DFT results

Within PBEsol+D3(BJ), MgSiAsP (space group #24) (1 + 1 superlattice) is found to have a computed E_g of 1.14 eV.

Within GGA-PBEsol, La2FeRuAl6 (space group P4/mmm) (1 + 1 superlattice) is found to have an E_form of -0.45 eV atom⁻¹.

strontium lithium phosphide (SrLiP) (space group #187) was studied in GGA-PBEsol, where its stiffness matrix element C44 equals 21.24 GPa, its Poisson's ratio ν_H in the Hill approximation equals 0.217, its aggregate compressional wave velocity V_P equals 5.251 km s⁻¹, its v_t (polycrystal) equals 3.156 km s⁻¹ and its elastic-constant Debye temperature T_D equals 372.0 K.

Within mBEEF, ordered Ba₀.₂₅Sr₀.₅Ca₀.₂₅Ir (space group #6) (2 + 2 superlattice) (remark: doubtful: it includes the strain energy of another functional's geometry) is found to have an E_form of -0.22 eV atom⁻¹.

intermetallic Pd₂Pt₂NiCu₃ (space group #123) (2 + 2 superlattice) was studied in HSE06 hybrid DFT, where its magnetic moment equals 0.20 μB per atom.

Zr2MoWSe8 (space group Pm) (2 + 2 superlattice) was studied in HSE06+D3(BJ) (remark: doubtful: it includes the strain energy of another functional's geometry), where its E_form equals -0.90 eV atom⁻¹.

Cu3Au-type CrPt₃ was studied in PBEsol+DMFT, where its highest long-lived on-site d-electron moment in the paramagnetic (PM) phase equals 3.345 μB and its largest instantaneous d-electron local moment equals 3.631 μB.

Within SevenNet-0 (machine-learned potential), intermetallic NiAgIn₄ (space group #125) (1 + 1 superlattice) (remark: doubtful: it relaxed to a cell whose proportions differ from the given one's by over 8%) is found to have an E_form of -0.08 eV atom⁻¹.

γ'-MoC (space group P63/mmc) was studied in GGA-PBEsol, where its DOS within ~0.4 eV of E_F equals 0.391 states/eV per atom.

Within r²SCAN+rVV10, rubidium thallium fluoride (RbTlF₂) (space group #51) (4 + 4 superlattice) is found to have an E_form of -2.37 eV atom⁻¹.

Pb₂CdSnSe₂S₂ (space group #10) (2 + 2 superlattice) was studied in HSE06 hybrid DFT (remark: doubtful: it includes the strain energy of another functional's geometry), where its E_form equals -0.51 eV atom⁻¹.

ordered Ti₃Sn₀.₅Ge₀.₅N (space group #12) (2 + 2 superlattice) was studied in SevenNet-0 (machine-learned potential), where its incompressibility equals 145 GPa.

TaNbS4 (space group P-3m1) (1 + 1 superlattice) was studied in PBEsol+DMFT, where its highest long-lived on-site d-electron moment in the paramagnetic (PM) phase equals 0.154 μB, its largest instantaneous d-electron local moment equals 1.677 μB and its mass enhancement factor equals 1.072.

Within HSE06+D3(BJ), USbAsO6 (space group Cm) (1 + 1 superlattice) is found to have a cell volume per atom of 14.0 Å³ per atom.

Within r2SCAN meta-GGA, ordered Cd₀.₅Hg₀.₅CN₂ (space group #166) (1 + 1 superlattice) is found to have a cell volume per atom of 13.7 Å³ per atom.

Within PET-OMat-S (machine-learned potential), Ca2Rh2SiGeN2 (space group P4mm) (1 + 1 superlattice) is found to have a cell volume per atom of 16.4 Å³ per atom.

ZrTiSi (space group P4/nmm) (1 + 1 superlattice) was studied in GGA-PBEsol, where its computed E_g equals 0.00 eV.

Within PET-OMat-S (machine-learned potential), intermetallic NiPt₂Zn (space group #123) is found to have a cell volume per atom of 13.9 Å³ per atom.

Within r2SCAN meta-GGA, TiMo (space group Pmma) (2 + 2 superlattice) is found to have a D_calc of 7.351 g/cm^3, a mean NN distance of 2.600 Å, an a-axis lattice constant of 8.008 Å, a cell parameter along the b axis of 2.600 Å, a unit-cell parameter c of 9.361 Å and a Ti–neighbour distance averaged over the 11 closest atoms of 2.862 Å.

ordered Hf₂OsAl₁.₅In₁.₅ (space group #187) (1 + 1 superlattice) was studied in r²SCAN+SOC, where its DOS within ~0.4 eV of E_F equals 0.567 states/eV per atom.

intermetallic Pd₂AlCu (space group #51) (2 + 2 superlattice) was studied in GGA-PBEsol, where its DOS within ~0.4 eV of E_F equals 0.273 states/eV per atom, its shear modulus (VRH average) equals 65.30 GPa, its isotropic Young's modulus in the Voigt–Reuss–Hill (VRH) scheme equals 174.7 GPa, its Poisson's ratio ν_H in the Hill approximation equals 0.338, its aggregate compressional wave velocity V_P equals 5.333 km s⁻¹ and its v_t (polycrystal) equals 2.640 km s⁻¹.

USbSe (space group #129) was studied in SevenNet-0 (machine-learned potential), where its E_form equals -0.84 eV atom⁻¹.

Within GGA-PBEsol, rutile SnO₂ (space group #136) is found to have a shear modulus (VRH average) of 87.77 GPa, an isotropic Young's modulus in the Voigt–Reuss–Hill (VRH) scheme of 228.3 GPa, a stiffness matrix element C11 of 228.7 GPa, a stiffness matrix element C12 of 161.2 GPa, a stiffness matrix element C13 of 142.8 GPa and a stiffness matrix element C33 of 402.6 GPa. When SnO2 (P42/mnm) is measured, the shear modulus is 101.8 GPa (cassiterite (rutile structure), 298 K, isotropic average), the Young's modulus is 263 GPa (298 K), the C11 is 261.7 GPa (cassiterite (rutile structure), 298 K), the C12 is 177 GPa (single crystal, ultrasonic pulse superposition), the C13 is 155.5 GPa (cassiterite (rutile structure), 298 K) and the C33 is 449.6 GPa (cassiterite (rutile structure), 298 K).

Within BEEF-vdW, CoTeS (space group Pmn21) is found to have a DOS within ~0.4 eV of E_F of 0.508 states/eV per atom, a spin polarisation near the Fermi level of 18.73 % and a highest spin moment of any atom of 0.956 μB.

Within HISS, intermetallic AgAu (space group #51) (1 + 1 superlattice) is found to have a computed E_g of 0.00 eV.

Within optPBE-vdW, MoCoIr2 (space group P4/mmm) is found to have a computed E_g of 0.00 eV.

ordered Ta₀.₅Nb₀.₅Te₂ (space group #156) (2 + 2 superlattice) was studied in rVV10, where its incompressibility equals 39 GPa.

Within GGA-PBEsol, hexagonal MoP is found to have an E_form of -0.76 eV atom⁻¹.

ZrNbC (space group P3m1) (1 + 1 superlattice) was studied in RPA@r²SCAN, where its E_form equals -0.59 eV atom⁻¹.

palladium selenide (Pd₃Se) (space group #63) was studied in r2SCAN meta-GGA, where its cell volume per atom equals 16.7 Å³ per atom.

BaGa3Ge (space group I4mm) was studied in PET-MAD-S 1.6 (machine-learned potential), where its cell volume per atom equals 22.5 Å³ per atom.

Within HSE06 hybrid DFT, ordered Hf₀.₅Zr₀.₅B₂ (space group #191) (2 + 2 superlattice) is found to have a stiffness matrix element C33 of 474.8 GPa, a stiffness matrix element C44 of 275.7 GPa, a Poisson's ratio ν_H in the Hill approximation of 0.122, an aggregate compressional wave velocity V_P of 8.348 km s⁻¹, a v_t (polycrystal) of 5.478 km s⁻¹ and an elastic-constant Debye temperature T_D of 828.9 K.